{"formula": "InS", "case": "sheet, +1.6% uniaxial strain in its plane, at right angles to a shortest lattice vector", "xc": "PBEsol+D3(BJ)", "calculated lowest direct bandgap [eV]": 1.604}
{"formula": "AlIn3P4", "sg": "P-43m", "case": "on the lattice of AlIn3As4", "xc": "HSEsol", "calculated lowest direct bandgap [eV]": 1.022, "expt.": "AlIn3P4 (alloy, P63mc): band gap = 2.05 eV (nanostructure, 300 K, cathodoluminescence)"}